Calculated properties

GGA-PBEsol gives BaPb3-type yttrium trialuminide a density of states within about 0.4 eV of the Fermi energy of 0.343 states/eV per atom. r²SCAN gives NiSn in P6₃/mmc, no. 194 a mean atomic volume of 17.0 Å³/atom. In experiments on it, the volume is 18.18 Å³/atom (diffraction). PET-MAD-S 1.6 (machine-learned potential) predicts that AuCu₂S₄Sb in I4̄2m, no. 121 (ε_[001] = +2%, uniaxial) has a lowest ω_opt(Γ) (< 0 if imaginary) of -31.37 1/cm. HSE predicts that MgPbZnSe3 in P3m1 (remark: without LO-TO splitting) has a highest phonon wavenumber at q = 0 (without LO–TO splitting) of 283 1/cm. HISS predicts that CuTiZr₂ in P4/mmm, no. 123 (remark: without LO-TO splitting) has a highest phonon wavenumber at q = 0 (without LO–TO splitting) of 249 1/cm. optB86b-vdW predicts that N₄PtSi₄Zn in P4₂/mcm, no. 132 has a hole effective mass (harmonic mean over directions) of 1.903 m_e. r2SCAN+D3(BJ)-ATM predicts that Ba2SnGeO6 in P21 (remark: doubtful: it includes the strain energy of another functional's geometry) has a formation energy of -2.40 eV per atom. GGA-PBEsol gives Mn₃Pt₂ in P4/mmm, no. 123 (ε_[100] = +2%, uniaxial) (remark: not the ground state; doubtful) a lowest ω_opt(Γ) (< 0 if imaginary) of 51.46 1/cm. AM05 predicts that CdSnTeO6 in P312 has a computed E_g (direct) of 1.940 eV. GGA-PBEsol predicts that AgAu₂BaCa in I4̄m2, no. 119 (remark: without LO-TO splitting) has a highest phonon wavenumber at q = 0 (without LO–TO splitting) of 190 1/cm. rVV10 gives AlInO₃ in Cmc2₁, no. 36 a computed band gap of 1.99 eV. GGA-PBEsol predicts that Pt5Ag in P4/mmm has a lowest ω_opt(Γ) (< 0 if imaginary) of 47.56 1/cm.